LuScMn2Ru2Si4 in C222 / DFT-PBEsol / magnetic moment per atom: 0.53 μB per atom
Fe2NiB2 in Immm / DFT-PBEsol / magnetic moment per atom: 0.73 μB per atom
CrIr3 in Pm-3m, (111) surface plane, 8.7 Å film / LDA (VWN) / magnetic moment per atom: 0.19 μB per atom
B19 TiAu in Pmma / DFT-PBEsol / magnetic moment per atom: 0.28 μB per atom
Mn4Co8Sn3Pb in Pm-3m / DFT-PBEsol / magnetic moment per atom: 1.26 μB per atom
Mg2VI6 in P-31m / PBEsol+SOC / magnetic moment per atom: 0.33 μB per atom
TiCl3, 2D sheet / DFT-PBEsol / magnetic moment per atom: 0.25 μB per atom
MnTiVS4 in Cm, (010) surface plane, 4.9 Å film / DFT-r2SCAN / magnetic moment per atom: 0.95 μB per atom
Tl2VF6 in Fm-3m / SCAN / magnetic moment per atom: 0.11 μB per atom
CoPd3 in I4/mmm, (100) surface plane, 5.7 Å film / DFT (LDA) / magnetic moment per atom: 0.76 μB per atom
VMoSe3Te in Imm2 / r²SCAN+D3(BJ) / magnetic moment per atom: 0.17 μB per atom
CoCu2Al3 in P3m1 / DFT-HSE06 / magnetic moment per atom: 0.27 μB per atom
Co3Ni8 in C2/m, (100) surface plane, 3.8 Å film / DFT-r2SCAN / magnetic moment per atom: 1.10 μB per atom
Ba2Fe2OSe2F2 in I4/mmm, (100) surface plane, 8.2 Å film / DFT-r2SCAN / magnetic moment per atom: 0.89 μB per atom
TaV2N in C2/m, (001) surface plane, 11.3 Å film / DFT-PBEsol / magnetic moment per atom: 0.18 μB per atom
Co3Ni in Pmmn, (100) surface plane, 7.9 Å film / DFT-HSE06 (remark: doubtful: the cells may be in different spin or electronic states, so their differences needn't come from the stated change) / magnetic moment per atom: 1.65 μB per atom
CoNiCuAl3 in P4mm / DFT-PBEsol / magnetic moment per atom: 0.06 μB per atom
RbTiSe2 in C2/c, (001) surface plane, 8.3 Å film / r²SCAN+rVV10 / magnetic moment per atom: 0.25 μB per atom
Nb4CrN5 in I4/m / optPBE-vdW / magnetic moment per atom: 0.26 μB per atom
RuCo4Ni3 in Pmm2, (110) surface plane, 4.1 Å film / DFT-PBEsol / magnetic moment per atom: 1.08 μB per atom
SrCoNi2 in R-3m / DFT-PBEsol / magnetic moment per atom: 0.53 μB per atom
Mn5Ge3 in Im-3m / optB86b-vdW+SOC / magnetic moment per atom: 0.62 μB per atom; vs experimental value: MnGe0.6 (alloy, P63/mcm): saturation moment per atom 1.762 μB (2 K, magnetization isotherm)
CaRuO3 in Pnma, (001) surface, 5.3 Å film / r²SCAN+rVV10 / magnetic moment per atom: 0.40 μB per atom
PrCd2 in P6/mmm, (10-10) surface plane, 8.8 Å film / DFT-PBEsol / magnetic moment per atom: 0.98 μB per atom
Mg2VBr6 in C2/m, sheet, 1 layer / TASK / magnetic moment per atom: 0.33 μB per atom
DyHg in Pm-3m, (110) surface plane, 7.8 Å film / DFT-r2SCAN (remark: doubtful: the cells may be in different spin or electronic states, so their differences needn't come from the stated change) / magnetic moment per atom: 2.46 μB per atom
SrCaRuCuO6 in R3 / WC / magnetic moment per atom: 0.10 μB per atom
CeCuOTe in P4/nmm, (100) surface plane, 6.0 Å film / PBEsol+SOC / magnetic moment per atom: 0.24 μB per atom
RhNi3, (100)-oriented film, about 8 Å thick ({0001} on the underlying hexagonal axes) / DFT-HSE06 / magnetic moment per atom: 0.96 μB per atom
CrAl8 in I4/mmm, (001) surface plane, 3.9 Å film / r²SCAN+SOC / magnetic moment per atom: 0.45 μB per atom
LaFeSi2 in Cmcm, (100) surface plane, 8.2 Å film / DFT-HSE06 / magnetic moment per atom: 0.72 μB per atom
K2UBr6 in Fm-3m / MS-PBEl / magnetic moment per atom: 0.22 μB per atom